LiEuAsS3 (P21/c): calculated and measured properties

Volume. Calculations give 21.64 Å³/atom with r²SCAN. Measurements give 21.55 Å³/atom (100 K, diffraction).

Band gap. Calculations give 1.22 eV with HSE and 0.00 eV with r²SCAN. In the lab it is 2.0 eV.